1. S2Se2TeZn5 (I-4m2, #119): HSE03 calculated minimum direct band gap 1.972 eV
2. MoN2Zr (R-3m, #166), +0.75% biaxial strain in the (0001) plane: PET-MAD-S 1.6 (machine-learned potential) mean atomic volume 11.1 Å³ per atom
3. Ag (metallic silver) (C2/m, #12), +2.4% biaxial strain in the (001) plane: GGA-PBE density of states N(E) averaged over approximately EF ± 0.2 eV 0.277 states/eV per atom, average vF 13.86 10⁵ m/s, energy relative to the unstrained structure 3.289 meV/atom, average in-plane normal stress (+ tensile, − compressive) 1.173 GPa
4. Ca3O7OsZr (I4mm, #107): optB88-vdW net spin moment 0.00 μB/atom
5. LiNbO3-type nickel titanium oxide, +1% biaxial strain in the (0001) plane: PET-OMat-S (machine-learned potential) mean atomic volume 10.5 Å³ per atom; vs measured: unstrained NiTiO3 (R-3): volume 10.08 Å³/atom (diffraction)
6. ordered PbS0.6Se0.4 (R-3m, #166), +4.5% biaxial strain in the (0001) plane: GGA-PBEsol energy relative to the unstrained structure 24.27 meV/atom, average in-plane normal stress (+ tensile, − compressive) 3.139 GPa
7. Li2Rb2Se3Te (P3m1, #156), at 0.5 GPa: PBE+D3(BJ) electron effective mass 0.40 m₀
8. AgPd3 (I4/mmm, #139): GGA-PBEsol density of states N(E) averaged over approximately EF ± 0.2 eV 1.297 states/eV per atom, average vF 2.468 10⁵ m/s, Voigt–Reuss–Hill shear modulus 50.47 GPa, aggregate Young's modulus Y (VRH) 138.4 GPa, elastic modulus C11 211.0 GPa, elastic modulus C12 174.0 GPa
9. Ti2NbAl5 (Pmm2), -3% biaxial strain in the (100) plane: GGA-PBE d_max from Al to its first coordination shell 2.892 Å, lattice strain Δd/d0 of the (100) planes 2.683 %
10. AlIn3N4 (Cm): DFT-LDA calculated minimum direct band gap 0.489 eV
11. zinc-blende Si0.5Sn0.5: GFN1-xTB (tight binding) mean atomic volume 27.5 Å³ per atom
12. Ba2CaO12SrTi4 (I4/mmm, #139), -3% biaxial strain in the (110) plane: GGA-PBEsol unit-cell parameter a 7.828 Å, cell parameter along the c axis 7.598 Å, ρ 5.612 g/cm³, mean NN distance 2.074 Å, shortest Ca–X distance (X in the first shell) 2.618 Å, d_max from Ca to its first coordination shell 3.000 Å
13. AsBi2ClSc2 (P3m1, #156): LDA+SOC (remark: doubtful: it includes the strain energy of another functional's geometry) ΔEf -0.68 eV atom⁻¹
14. Cs2NbO6Ta (Pmm2, #25): r²SCAN d_max from Nb to its first coordination shell 1.986 Å
15. GdLaBr6, sheet: HSE E_vac − E_CBM 3.05 eV
16. AgHgNaO2 (I4mm, #107), at 5 GPa: r²SCAN density of states N(E) averaged over approximately EF ± 0.2 eV 0.102 states/eV per atom